We ran r2SCAN+rVV10 on Y$_{2}$PtNi (P4/mmm, #123) and found that its volume is 19.9 Å³/atom.
We ran PBEsol on Ga4SnSb2Te (I-42m) and found that its volume is 29.1 Å³/atom.
We ran BEEF-vdW on Te2O2SeS (Pm) (remark: doubtful: it relaxed to a cell whose proportions differ from the given one's by over 8%) and found that its volume is 23.8 Å³/atom.
We ran PBEsol on HHgOF (Pnma, #62) and found that its volume is 13.1 Å³/atom. When HHgOF (P212121) is measured, the volume is 12.59 Å³/atom (diffraction).
When NbAu$_{4}$ (I4/m, #87) (uniaxial strain ε = -2.4% along [001]) is calculated with TM, the volume is 17.0 Å³/atom.
We ran PET-OMat-S (machine-learned potential) on YAs$_{2}$P (Pm, #6) and found that its volume is 21.3 Å³/atom.
We ran PBEsol+D3 on ordered Cd$_{0.6}$Hg$_{0.4}$S (R3m, #160) (uniaxial strain ε = -2% along [0001]) and found that its volume is 24.3 Å³/atom.
We ran LDA on CuGa$_{3}$As$_{2}$Te$_{2}$ (P$\bar{4}$m2, #115) (+1% biaxial strain parallel to (110)) and found that its volume is 24.3 Å³/atom.
When LiK2AlCl6 (Fm-3m, cubic) is calculated with SevenNet-0 (machine-learned potential), the volume is 24.2 Å³/atom.
When CdMg$_{5}$S$_{5}$Se (P3m1, #156) is calculated with HSEsol, the volume is 23.2 Å³/atom.
When Pb$_{2}$ZnSeTe$_{2}$ (I$\bar{4}$m2, #119) is calculated with HSE06, the volume is 38.3 Å³/atom.
When AlAu (P$\bar{3}$m1, #164) (m/n superlattice, m = 2, n = 2) is calculated with SCAN+rVV10, the volume is 16.8 Å³/atom.
When K$_{2}$AgRhF$_{6}$ (Fm$\bar{3}$m, #225) is calculated with OFR2, the volume is 15.5 Å³/atom.
When Na$_{2}$LiVS$_{2}$Se$_{2}$ (P2, #3) is calculated with r2SCAN, the volume is 36.1 Å³/atom.
When LiTi2As3 (P-4m2) is calculated with rSCAN, the volume is 16.3 Å³/atom.
When B11 TiAu (P4/nmm) (+2.4% uniaxial strain along [001]) is calculated with LDA, the volume is 16.1 Å³/atom. In experiments on unstrained TiAu (Pm-3m), the volume is 17.23 Å³/atom (diffraction).